DFT results

* hexagonal InAl2C in P6_3/mmc, no. 194, (10-10) facet, d_slab = 10.8 Å: HISS theoretical band gap 0.00 eV
* tetragonal CoNi5Cu4 in P4/mmm, no. 123, (110) facet, d_slab = 7.0 Å: PBEsol work function 4.94 eV
* Zr4MoIr3 in I4/mmm, Fe substituting for Ir (site 2 of 2), 1 in 12: r2SCAN+rVV10 (remark: doubtful: it includes the strain energy of another functional's geometry) substitution energy 1.59 eV
* monoclinic Pb4Sn4Se3Te5 in Cm, no. 8, Tl substituting for Pb (site 2 of 3), with 25% thallium: LDA theoretical gap between filled and empty levels 0.000 eV
* monoclinic Ga5Al2P4Sb3 in Cm, no. 8, Ge substituting for Sb (site 2 of 3), 1 out of 9: B1WC theoretical gap between filled and empty levels 0.000 eV
* tetragonal VNi14Ge in P4/mmm, no. 123: r2SCAN+rVV10 (remark: doubtful) density of states within about 0.4 eV of the Fermi level 0.994 states/eV per atom, spin polarisation near the Fermi level -62.55 %, largest spin moment on one atom 0.921 μB
* RaTe in Fm-3m, (001) surface, 10.7 Å film: LAK electron affinity 2.16 eV
* tetragonal Pt2Au in I4/mmm, no. 139, (110) facet, d_slab = 9.9 Å: HSEsol theoretical band gap 0.00 eV
* monoclinic Lu2Si2O7 in C2/m, no. 12, H substituting for O (site 3 of 3), 1 out of 28: r2SCAN net spin moment of the cell 1 μB, largest spin moment on one atom 0.097 μB
* monoclinic Ga8Te4SeS3 in Pm, no. 6: r2SCAN+D3(BJ) theoretical widest gap near the Fermi level 0.977 eV, theoretical gap between filled and empty levels 0.977 eV
* wurtzite InP in P6_3mc, no. 186: HSE06 theoretical widest gap near the Fermi level 1.421 eV, theoretical gap between filled and empty levels 1.421 eV [measured: InP (P63mc): band gap 1.42 eV (nanostructure, 300 K, photoluminescence)]
* 4H-AgI: r2SCAN+D3(BJ) mean electron effective mass 0.25 electron masses [measured: AgI (phase not stated): electron mass 0.53 m_e (weighted average over directions)]
* Hg5S3Se2 in C2, (100) surface, 4.7 Å film: HISS+SOC theoretical band gap 3.28 eV
* HfMnIrRh in F-43m, (110) surface, 4.4 Å film: LDA work function 4.16 eV
* rhombohedral LiYPo2 in R-3m, no. 166: rev-vdW-DF2 mean electron effective mass 0.38 electron masses
* orthorhombic AgAlO2 in Pna2_1, no. 33, Pb substituting for Ag, 1 out of 8: HSE06 theoretical widest gap near the Fermi level 2.798 eV, theoretical gap between filled and empty levels 0.000 eV [measured: undoped AgAlO2 (orthorhombic β, Pna21): band gap 2.95 eV]
* hexagonal Sc4SeS3 in P6_3/mmc, no. 194, neutral S vacancy (site 2 of 2), supercell size: 48 atoms, reference: pure elements: SevenNet-l3i5 (machine-learned potential) formation energy 4.03 eV
* hexagonal YCuZn in P-62m, no. 189: PBEsol lowest optical phonon at the zone centre (negative if imaginary) 93.78 cm⁻¹
* cubic WMn2Si in Fm-3m, no. 225, (110) facet, d_slab = 4.1 Å: HISS theoretical band gap 0.00 eV
* monoclinic La4SbAs2Te in P2/m, no. 10, neutral La vacancy (next to 3 As, 1 Sb and 2 Te), supercell size: 32 atoms, reference: pure elements: PET-OMat-S (machine-learned potential) formation energy 3.71 eV
* orthorhombic ZnSnAsSb in I2_12_12_1, no. 24, In substituting for Sn, 1 out of 8: HSE06 substitution energy 0.14 eV
* trigonal La3Pt9AlB2 in P-3m1, no. 164, Lu substituting for La (6-fold site), 1 out of 6: PBEsol density of states within about 0.4 eV of the Fermi level 0.302 states/eV per atom
* tetragonal Ga2PBi in I-42d, no. 122, (110) facet, d_slab = 6.2 Å: PET-MAD-S 1.6 (machine-learned potential) surface energy 0.55 J/m²
* Au3SbBi2 in Cmcm, (100) surface, 20.4 Å film: r2SCAN density of states within about 0.2 eV of the Fermi level 0.445 states/eV per atom
* monoclinic Ba6IrO2 in C2/m, no. 12: HSE12s theoretical band gap 0.00 eV
* cubic AgTlVF6 in F-43m, no. 216, neutral Tl vacancy, supercell size: 36 atoms, reference: pure elements: optB88-vdW (remark: doubtful: it includes the strain energy of another functional's geometry) formation energy 1.63 eV
* tetragonal Sr4CaO5 in I4/m, no. 87: rigid-ion Morse (force field) shear modulus (Hill average) 44.96 GPa, Young's modulus (Hill average) 114.1 GPa, elastic constant C11 167.6 GPa, elastic constant C12 48.16 GPa, elastic constant C13 31.17 GPa, elastic constant C33 182.4 GPa
* orthorhombic Sn3Ge5C2 in Imm2, no. 44: PBEsol density of states within about 0.4 eV of the Fermi level 0.220 states/eV per atom
* trigonal MnPbTeO6 in P312, no. 149: MACE-MPA-0 (machine-learned potential) (remark: not the ground state) bulk modulus 89 GPa
* LuCuZnAs2 in P3m1: WC density of states within about 0.2 eV of the Fermi level 0.065 states/eV per atom
* hexagonal AgIn3 in P-6m2, no. 187, (11-20) facet, d_slab = 4.8 Å: r2SCAN+D3(BJ) density of states within about 0.2 eV of the Fermi level 0.443 states/eV per atom
* cubic Ba2PoMnO6 in Fm-3m, no. 225, (110) facet, d_slab = 11.6 Å: HSE06 (remark: not the ground state) theoretical band gap 1.62 eV